Simulation summary

When CoSe [P63/mmc] is calculated with r2SCAN, the density of states within about 0.2 eV of the Fermi energy is 0.764 states/eV per atom.
When monoclinic HgZn<sub>2</sub>S<sub>2</sub>Se [Cm, monoclinic] is calculated with PBE, the average electron effective mass is 0.08 m0.
When C49 ZrSi<sub>2</sub> (+2.4% biaxial strain in the (001) plane) is calculated with PBE, the cell parameter a is 3.794 Å, the length of lattice vector b is 15.15 Å, the unit-cell parameter c is 3.631 Å, the calculated density is 4.689 g/cc, the mean nearest-neighbour distance is 2.598 Å and the shortest Zr–neighbor distance in the first coordination shell is 2.748 Å. In the lab, ZrSi2 (Cmcm) shows a = 3.697, b = 14.74, c = 3.666 Å (powder, Debye-Scherrer X-ray diffraction, on the paper's own axes). In the lab, unstrained ZrSi2 (Cmcm) shows a density of 4.9 g/cm³ (300 K).
We ran SevenNet-l3i5 (machine-learned potential) on a 2D sheet of HfTe<sub>5</sub> and found that its formation enthalpy is -0.47 eV per atom.
We ran PBEsol on SrTiN2 [P4/nmm] and found that its cell parameter a is 3.858 Å, its unit-cell parameter c is 7.653 Å, its calculated density is 4.767 g/cc, its mean nearest-neighbour distance is 2.068 Å, its shortest N–neighbor distance in the first coordination shell is 1.825 Å and its maximum first-shell bond length around nitrogen is 2.038 Å. Measurements on it find a = 3.88, c = 7.699 Å (powder X-ray diffraction).
When trigonal AlGaInSb<sub>3</sub> [P3m1, trigonal] is calculated with PET-MAD-S 1.6 (machine-learned potential) (remark: without LO-TO splitting), the maximum zone-center phonon frequency (no LO-TO splitting) is 319 cm-1.
We ran PET-OMat-S (machine-learned potential) on MnFeCoNi5 [Pmm2] and found that its lowest q = 0 optical phonon frequency ν<sub>opt</sub> (minus sign if imaginary) is 151.7 cm-1.
We ran PBEsol on tetragonal TiHfPb<sub>2</sub>O<sub>6</sub> [P4mm, tetragonal] and found that its calculated minimum vertical band gap is 2.757 eV.
When tetragonal Ni<sub>6</sub>PtMn [P4/mmm, tetragonal] (+1% uniaxial strain along [110]) is calculated with MACE-MPA-0 (machine-learned potential), the elastic strain energy is 0.900 meV/atom and the tension-positive uniaxial stress is 2.395 GPa.
We ran LDA (VWN) on FeCoNi2 [R-3m] (-1.5% biaxial strain in the (0001) plane) and found that its net spin moment is 1.26 Bohr magnetons per atom.
When orthorhombic Fe<sub>4</sub>Cd<sub>4</sub>CO [Pmmm, orthorhombic] (on the lattice of Mn4Fe4CO) is calculated with PBEsol, the net spin moment is 0.75 Bohr magnetons per atom.
We ran PBE on tetragonal ordered Mg<sub>0.5</sub>Zn<sub>0.5</sub>Te [P-4m2, tetragonal] (+2% biaxial strain in the (001) plane) and found that its calculated minimum vertical band gap is 1.354 eV.
We ran PET-OMAD-S (machine-learned potential) on tetragonal ordered Mg<sub>0.25</sub>Zn<sub>0.75</sub>O [I-42m, tetragonal] (+2.4% biaxial strain in the (001) plane, other dimensions held) and found that its elastic strain energy is 11.55 meV/atom and its mean in-plane stress (negative in compression) is 6.218 GPa.
We ran LDA (VWN) on dhcp Al [P63/mmc] (started as P63/mmc) and found that its density of states within about 0.2 eV of the Fermi energy is 0.416 states/eV per atom.
We ran PBE0@PBE on monoclinic Sb<sub>2</sub>AsPO<sub>8</sub> [C2, monoclinic] and found that its calculated band-gap energy is 5.44 eV.
When Ti2GeO [Cmmm] is calculated with PBE+U, the calculated band-gap energy is 0.00 eV.
When tetragonal ordered Ge<sub>0.2</sub>Si<sub>0.8</sub>C [I-4m2, tetragonal] (+2.4% uniaxial strain along [110]) is calculated with r²SCAN+D3(BJ), the elastic strain energy is 6.507 meV/atom and the tension-positive uniaxial stress is 8.397 GPa.
When GaAlN2 [P3m1] (P3m1 order with 38% unlike pairs) is calculated with HSE06@PBE, the calculated band-gap energy is 3.90 eV.
When orthorhombic NiPdS<sub>2</sub> [Pmm2, orthorhombic] (on the lattice of PdPtS2) is calculated with PBEsol, the mean nearest-neighbour distance is 2.267 Å and the average distance from the Ni site to its 4 nearest neighbors is 2.255 Å.
When monoclinic Al<sub>6</sub>Ni<sub>5</sub>Co [P2/m, monoclinic] (-0.8% biaxial strain in the (001) plane) is calculated with MACE-MPA-0 (machine-learned potential), the elastic strain energy is 1.179 meV/atom and the mean in-plane stress (negative in compression) is -1.961 GPa.
When a 2D sheet of MoSe<sub>2</sub> is calculated with PBEsol (remark: without LO-TO splitting), the maximum zone-center phonon frequency (no LO-TO splitting) is 298 cm-1.
When α-Ti [P6<sub>3</sub>/mmc, hexagonal] is calculated with GFN1-xTB (tight binding), the volume per atom is 18.2 A^3/atom. In experiments on it, the volume is 17.66 Å³/atom (diffraction).
When tetragonal RuNi [P4/mmm, tetragonal] is calculated with revPBE, the volume per atom is 12.6 A^3/atom.
We ran MACE-MPA-0 (machine-learned potential) on half-Heusler BiCoZr (remark: without LO-TO splitting) and found that its maximum zone-center phonon frequency (no LO-TO splitting) is 222 cm-1.